Calculations on orthorhombic Zn4FeMn [Immm] with GGA-PBEsol yield a longitudinal wave velocity of the polycrystalline aggregate of 5.197 km s⁻¹, a transverse sound velocity v_t of the polycrystalline aggregate of 2.918 km s⁻¹ and a Debye characteristic temperature from elastic data of 412.0 K. With r²SCAN, we obtain for C15 Ir2U (remark: doubtful) a longitudinal wave velocity of the polycrystalline aggregate of 4.308 km s⁻¹, a transverse sound velocity v_t of the polycrystalline aggregate of 2.305 km s⁻¹ and a Debye characteristic temperature from elastic data of 293.5 K. Experiment gives Ir2U (Fd-3m) a Debye temperature of 227 K (polycrystal, calorimetric, T^3 term of the specific heat). With GGA-PBEsol, we obtain for Mn5Al [Cmmm] a longitudinal wave velocity of the polycrystalline aggregate of 6.751 km s⁻¹, a transverse sound velocity v_t of the polycrystalline aggregate of 3.615 km s⁻¹ and a Debye characteristic temperature from elastic data of 539.6 K. With GGA-PBEsol, we obtain for orthorhombic Au5PtMnFe [Pmm2] a longitudinal wave velocity of the polycrystalline aggregate of 3.595 km s⁻¹, a transverse sound velocity v_t of the polycrystalline aggregate of 1.465 km s⁻¹ and a Debye characteristic temperature from elastic data of 196.8 K. With PET-OMat-S (machine-learned potential), we obtain for cubic Li3La3Sb4 [I-43d] a longitudinal wave velocity of the polycrystalline aggregate of 3.820 km s⁻¹, a transverse sound velocity v_t of the polycrystalline aggregate of 2.259 km s⁻¹ and a Debye characteristic temperature from elastic data of 253.9 K. Calculations on cubic Al4Co3Pt [Im-3m] with HISS (remark: doubtful) yield a longitudinal wave velocity of the polycrystalline aggregate of 6.020 km s⁻¹, a transverse sound velocity v_t of the polycrystalline aggregate of 3.422 km s⁻¹ and a Debye characteristic temperature from elastic data of 485.2 K. Calculations on cubic HgSrBaGe [F-43m] with PET-OMAD-S (machine-learned potential) yield a longitudinal wave velocity of the polycrystalline aggregate of 2.997 km s⁻¹, a transverse sound velocity v_t of the polycrystalline aggregate of 1.745 km s⁻¹ and a Debye characteristic temperature from elastic data of 183.9 K. With GGA-PBEsol, we obtain for cubic InIr7 [Fm-3m] a longitudinal wave velocity of the polycrystalline aggregate of 5.265 km s⁻¹, a transverse sound velocity v_t of the polycrystalline aggregate of 2.937 km s⁻¹ and a Debye characteristic temperature from elastic data of 398.3 K.